First-principles data

In2Al4As3P3 in P3m1 (-0.75% biaxial strain in the (0001) plane) was studied in optPBE-vdW, where its calculated lowest direct bandgap equals 1.059 eV.
Within SOGGA, neon in P63/mmc is found to have a calculated lowest direct bandgap of 11.92 eV. Measurements on Ne (Fm-3m) find a band gap of 21.7 eV (exciton series limit in absorption and reflection).
Within HSE, CsZnCdBO3Cl2 in R3 (at 1.5 GPa) is found to have a calculated lowest direct bandgap of 5.439 eV.
the zinc hafnium oxide ZnHfO3 in R-3 (at 6 GPa) was studied in WC, where its calculated lowest direct bandgap equals 4.500 eV.
Within r²SCAN, C10H12P2O4 in P-1 is found to have a calculated lowest direct bandgap of 3.964 eV.
Within r2SCAN50, LiB3S5 in P1 is found to have a calculated lowest direct bandgap of 6.200 eV.
Within HSE, MgSnSSe in P63mc is found to have a calculated lowest direct bandgap of 2.400 eV and a median optical transition energy E_med of 5.123 eV.
the potassium cadmium tin iodide K2CdSnI6 in R3 (-1% biaxial strain in the (0001) plane) was studied in GGA-PBEsol, where its calculated lowest direct bandgap equals 1.631 eV.